Simulation summary

Compound  Space group  Case  Theory  Remark  Volume [Å^3/atom]  lab value
AgIn0.233Rh0.767O2  R-3m  randomly substituted solid solution  DFT (r2SCAN)  -  13  -
Ba0.762Ca2.238SnO  Pm-3m  randomly substituted solid solution  r²SCAN+rVV10  -  25  -
AgS4YZr  Imma  -  DFT (r2SCAN)  -  24  -
Nb0.25Cr0.75B2  P6/mmm  randomly substituted solid solution  DFT (r2SCAN)  -  8  -
Bi8Te6.75Se2.25  R-3m  random alloy  r²SCAN+rVV10  -  34  -
NbO4Ru  I4_1md  -  DFT (r2SCAN)  -  11  -
Ta0.5Hf0.5B2  P6/mmm  randomly substituted solid solution  DFT (r2SCAN)  -  9  -
Zn0.625Pt0.375O  P63mc  random alloy  DFT (r2SCAN)  The cell didn't keep the structure that is given, since its atoms moved up to 1.5 Å from their sites, the atoms of one kind of site moved 0.52 Å together and it was strained by 6%, so its values are those of a distorted form  12  -
PbIn2F4  I4/mmm  -  r²SCAN+rVV10  -  18  -
Sc0.5Mn0.5B2  P6/mmm  randomly substituted solid solution  DFT (r2SCAN)  -  9  -
V0.233Nb0.767B  Cmcm  randomly substituted solid solution  DFT (r2SCAN)  -  11  -
Sc2S1.1Se1.9  Fddd  randomly substituted solid solution  DFT (r2SCAN)  -  23  -
Ca3GeO0.75N0.25  Pm-3m  randomly substituted solid solution  DFT (r2SCAN)  -  21  -
Mn0.75Ta0.25CoGe  Pnma  randomly substituted solid solution  DFT (r2SCAN)  -  13  -
Pd0.75Ir0.25Si  Pnma  randomly substituted solid solution  DFT (r2SCAN)  -  15  -
AlSbP (P content 10.9%)  F-43m  randomly substituted solid solution  r²SCAN+rVV10  -  28  -
Rh3Te2  Cmcm  -  DFT (r2SCAN)  -  18  volume 17.70 Å³/atom (diffraction)
Cd0.625Cr0.375Se  P63mc  random alloy  r²SCAN+rVV10  -  27  -
W0.65V0.35S2  R3m  randomly substituted solid solution  r²SCAN+rVV10  -  18  -
Li3InSb2  Ibam  -  DFT (r2SCAN)  -  24  -
Hf3Ge0.5Si1.5  P4/mbm  randomly substituted solid solution  DFT (r2SCAN)  -  18  -
Hf0.857W0.143Se2  P-3m1  randomly substituted solid solution  r²SCAN+rVV10  -  25  -
Fe2RhSe4  C2/m  -  r²SCAN+rVV10  -  19  -
I3IrY3  P2_1/m  -  r²SCAN+rVV10  -  32  -
CuAl0.375Ga0.625S2  I-42d  randomly substituted solid solution  DFT (r2SCAN)  -  18  -
C6FeKN3O3  R-3  -  r²SCAN+rVV10  -  17  volume 18.49 Å³/atom (293 K, diffraction)
Cl2PdSe2  C2/m  -  r²SCAN+rVV10  -  23  -
Zn0.875Cr0.125O  P63mc  random alloy  DFT (r2SCAN)  -  12  -
Br8CaHg3  R-3m  -  r²SCAN+rVV10  -  30  -
Sc4GeS2  Cmcm  -  DFT (r2SCAN)  -  19  -
BaCu6As2  P4/mmm  -  DFT (r2SCAN)  -  17  -
Sr2V0.25Ir0.75O4  I4/mmm  randomly substituted solid solution  r²SCAN+U  -  14  -